Simulation summary

rock-salt HfN
functional: DFT-r2SCAN
lattice constant a: 4.526 Å
density: 13.79 g/cm3
average nearest-neighbor distance: 2.263 Å
d$_{min}$(Hf–first shell): 2.263 Å
distance from Hf to its farthest first-shell neighbor: 2.263 Å
observed: a = 4.54 Å (rock-salt), density 13.94 g/cm³ (cubic, theoretical density)

CuO$_3$Si [Pmma], biaxially strained by +1% in the (001) plane, cell otherwise fixed
functional: r2SCAN+rVV10
remark: not the ground state
highest spin magnetic moment among all atomic sites: 0.696 μB

Ta$_3$Tl [P4/mmm]
functional: DFT-r2SCAN
density: 16.38 g/cm3
average nearest-neighbor distance: 2.878 Å
lattice constant a: 3.450 Å
lattice parameter c: 6.367 Å
mean distance d$_{avg}$ of the 14 nearest atoms from the Tl site: 3.149 Å

B$_2$HfTi [Amm2]
functional: DFT-PBEsol
polycrystalline Poisson's ratio ν (Hill average): 0.167
polycrystalline longitudinal sound velocity: 7.066 km s⁻¹
shear sound speed (polycrystalline): 4.466 km s⁻¹
θ$_D$^el: 646.8 K

B$_2$Ga$_2$In$_3$P$_7$ [R3m]
functional: DFT-r2SCAN
volume: 20 Å^3/atom

C$_3$Si$_7$ [I$\bar{4}$m2]
functional: DFT-r2SCAN
enthalpy of formation: 0.8 eV/atom

Cu$_2$MgZn$_3$ [P6/mmm]
functional: DFT-PBEsol
c-axis resistivity scaling figure of merit (ρ$_{0λ}$): 8.656 10⁻¹⁶ Ω m²

Zr₂SSeTe₂ [Pm]
functional: optB88-vdW
enthalpy of formation: -1.3 eV/atom

Ga$_4$Pd$_3$Y [P4/mmm]
functional: DFT-r2SCAN
density: 7.882 g/cm3
average nearest-neighbor distance: 2.608 Å

BaCu$_4$La [P6/mmm]
functional: DFT-PBEsol
c-axis resistivity scaling figure of merit (ρ$_{0λ}$): 28.94 10⁻¹⁶ Ω m²
polycrystalline Poisson's ratio ν (Hill average): 0.364
polycrystalline longitudinal sound velocity: 3.402 km s⁻¹
shear sound speed (polycrystalline): 1.575 km s⁻¹
θ$_D$^el: 189.6 K

Br$_6$CdInTl [P312]
functional: MACE-MPA-0 (machine-learned potential)
bulk modulus K: 14 GPa

AlMoNb [Imma]
functional: DFT-PBEsol
electron-phonon resistivity at 300 K: 45 μΩ·cm

F$_3$Mn [Pm$\bar{3}$m]
functional: DFT-PBEsol
lowest optical-branch frequency at the BZ center (negative for an imaginary mode): 186.2 cm-1

Br$_6$CdGeLi$_2$ [R3]
functional: DFT-PBEsol
θ$_D$^el: 186.2 K

HfPd$_2$ [P6/mmm]
functional: DFT-HSE06
N(E) within ~0.2 eV of E$_F$: 0.664 states/eV per atom
mean Fermi speed: 5.944 10⁵ m/s

Ga$_3$LuZn [I4mm]
functional: DFT-r2SCAN
volume: 18 Å^3/atom

rhombohedral Ba$_2$BiO$_6$Ta, biaxially strained by +2% in the (10$\bar{1}$0) plane, cell otherwise fixed
functional: MN12-L
remark: doubtful: the cells may differ in a second way, such as a distortion that only some of them made, so their differences needn't come from the stated change
calculated minimum direct band gap: 3.143 eV
observed: Ba2BiO6Ta (R-3): band gap 3.2 eV (film, 40 nm, optical absorption)

Ge$_3$O$_8$Si [Immm]
functional: DFT-PBEsol
enthalpy of formation: -2.0 eV/atom

Ag2HgSiS2Se2 [Fmm2]
functional: PET-MAD-S 1.6+D3(BJ) (machine-learned potential)
modulus of rigidity (Hill average): 13.70 GPa
Hill-averaged Young's modulus: 38.03 GPa
polycrystalline Poisson's ratio ν (Hill average): 0.388
polycrystalline longitudinal sound velocity: 3.578 km s⁻¹
shear sound speed (polycrystalline): 1.532 km s⁻¹
θ$_D$^el: 179.5 K

CaClSeTl [R3m], lattice parameters set to CaTlSeBr values
functional: HISS
calculated band gap: 3.4 eV

AlAu$_2$InS$_2$Se$_2$ [C2]
functional: DFT-HSE06
mean distance d$_{avg}$ of the 4 nearest atoms from the Au site: 2.813 Å

HfS$_6$Ti$_2$ [P$\bar{3}$1m], (0001) plane strained biaxially by -1.5%
functional: r2SCAN+D3(BJ)
lattice constant a: 5.944 Å
lattice parameter c: 5.795 Å
density: 4.369 g/cm3
average nearest-neighbor distance: 2.429 Å
d$_{min}$(S–first shell): 2.420 Å
distance from S to its farthest first-shell neighbor: 2.502 Å

rutile O$_2$Sn, (100) plane strained biaxially by +1%
functional: DFT-HSE06
volume: 12 Å^3/atom
observed: unstrained O2Sn (P42/mnm): volume 11.97 Å³/atom (diffraction)

B$_2$CrV [Amm2]
functional: HSE12s
N(E) within ~0.2 eV of E$_F$: 0.319 states/eV per atom
mean Fermi speed: 5.087 10⁵ m/s